{"formula": "Al2BP3", "sg": "P3m1, no. 156", "xc": "GGA-PBEsol", "average volume per atom [Å³/atom]": 17.5}
{"formula": "Cs5F4Cl", "sg": "C2/m, no. 12", "case": "sheared by +3.38% between the [100] and [010] axes", "xc": "r²SCAN", "elastic strain energy [meV atom⁻¹]": 1.556, "shearing stress [GPa]": 0.493}
{"formula": "MnGaGe", "sg": "P4/nmm", "case": "-2.4% uniaxial strain along [100], other dimensions held", "xc": "BEEF-vdW", "DOS within ~0.2 eV of E_F [states/eV per atom]": 0.512, "spin polarization near E_F [%]": 13.17, "maximum site-projected spin moment [μB]": 2.236, "experimental value": "unstrained MnGaGe (Cu2Sb type, P4/nmm): ordered moment 1.66 μB (for Mn, M(I) site)"}
{"formula": "Sr2ZnO2Cl2", "sg": "C2/m, no. 12", "xc": "DD-r2SCANH", "computed band-gap energy [eV]": 7.02, "experimental value": "Sr2ZnO2Cl2 (I4/mmm): band gap 3.66 eV (powder, 295 K, diffuse reflectance)"}
{"formula": "Mg4CuAl", "sg": "I422, no. 97", "xc": "PET-OMat-S (machine-learned potential)", "remark": "without LO-TO splitting", "highest optical phonon frequency at Γ [cm^-1]": 314}
{"formula": "MoPt2-type VPt2", "sg": "Immm, no. 71", "case": "-0.75% equibiaxial strain in (010)", "xc": "HSE", "average volume per atom [Å³/atom]": 14.1, "experimental value": "unstrained VPt2 (Immm): volume 14.39 Å³/atom (diffraction)"}
{"formula": "CdPb3SeTe3", "sg": "R3m, no. 160", "xc": "SevenNet-l3i5 (machine-learned potential)", "average volume per atom [Å³/atom]": 32.3}
{"formula": "magnesium indium selenide", "sg": "P-42m, no. 111", "xc": "BLYP", "average volume per atom [Å³/atom]": 31.6}
{"formula": "cubic perovskite potassium metatantalate", "case": "sheared by +3.6% between the [001] and [110] axes", "xc": "r²SCAN", "⟨ε_∞⟩": 4.919, "direction-averaged n(0)": 2.218, "experimental value": "unstrained KTaO3 (Pm-3m): electronic permittivity 4.592; unstrained KTaO3 (cubic, Pm-3m): refractive index 2.24 (single crystal, at 623 nm)"}
{"formula": "Sr4CaO5", "sg": "I4/m, no. 87", "xc": "rigid-ion Morse (force field)", "incompressibility [GPa]": 82}
{"formula": "Ba2Se3S", "sg": "P1, no. 1", "xc": "GGA-PBEsol", "average volume per atom [Å³/atom]": 30.9}
{"formula": "KTaAs2", "sg": "I-42d, no. 122", "xc": "GGA-PBEsol", "computed band-gap energy [eV]": 0.63}
{"formula": "MgZrCu4", "sg": "F-43m, no. 216", "xc": "SevenNet-l3i5 (machine-learned potential)", "polycrystalline longitudinal sound velocity [km s⁻¹]": 5.109, "transverse elastic wave velocity in the polycrystal [km s⁻¹]": 2.549, "Θ_D (elastic) [K]": 347.1}
{"formula": "YGaF6", "sg": "Fm-3m, no. 225", "case": "-1% equibiaxial strain in (001)", "xc": "GGA-PBEsol", "static dielectric constant ε_0": 6.1}
{"formula": "alpha-elemental boron", "case": "+2.25% strain along [11-20], no Poisson relaxation", "xc": "HSE", "computed E_g (direct) [eV]": 2.758, "experimental value": "B (amorphous): smallest direct gap 2.08 eV (298 K, onset of direct absorption, tentative assignment, 0.37 um film, optical absorption)"}
{"formula": "Ir5Al4Ge", "sg": "P4/mmm, no. 123", "case": "under uniaxial strain of -1% in the [110] direction", "xc": "HSE", "average volume per atom [Å³/atom]": 13.5}
{"formula": "SrNa2SiTe4", "sg": "I-42m", "xc": "HSE", "ΔH_f [eV/atom]": -0.93}
{"formula": "FeRu3Ga12", "sg": "Amm2, no. 38", "case": "+1.2% equibiaxial strain in (001)", "xc": "PET-MAD-S 1.6 (machine-learned potential)", "elastic strain energy [meV atom⁻¹]": 3.080, "half-trace of the in-plane stress tensor (compression negative) [GPa]": 2.376}
{"formula": "Sc4PSb3", "sg": "Cmmm", "xc": "DFT-LDA", "DOS within ~0.2 eV of E_F [states/eV per atom]": 0.199}
{"formula": "Ti3Co2Cu", "sg": "P4/mmm", "case": "-3% biaxial strain in the (001) plane", "xc": "PET-OMat-S (machine-learned potential)", "average volume per atom [Å³/atom]": 13.4}
{"formula": "Sr3CaS4", "sg": "Pm-3m, no. 221", "xc": "rev-vdW-DF2", "ΔH_f [eV/atom]": -2.35}
{"formula": "Sn2SSeTe2", "sg": "Pm", "xc": "r2SCAN+rVV10", "ΔH_f [eV/atom]": -0.27}
{"formula": "Pd2AgZn", "sg": "P4/mmm", "case": "on the lattice of Au2AgZn", "xc": "r²SCAN", "room-temperature resistivity [μΩ cm]": 3.9}
{"formula": "tricobalt nitride", "sg": "P6322, no. 182", "case": "-2.25% equibiaxial strain in (11-20)", "xc": "HSE", "remark": "doubtful: the cell isn't fully relaxed", "average volume per atom [Å³/atom]": 10.8}